compound; space group; case; expt.; method; volume [Å3/atom]
hexagonal barium chloride (BaCl2); No. 189; uniaxial strain ε = -2% along [0001]; unstrained BaCl2 (Fm-3m): volume = 32.95 Å³/atom (diffraction); DFT-PBEsol; 28.2
Nb2Si3C5; R3m; -1% uniaxial strain along [0001]; -; PET-OMAD-S (machine-learned potential); 11.8
orthorhombic BrClO5Pb3W; No. 63; -1% equibiaxial strain in (010); -; DFT-r2SCAN; 19.0
C; Fd-3m; at 6 GPa; C (Fd-3m) at ambient pressure: volume = 5.67 Å³/atom (323 K, diffraction); WC; 5.7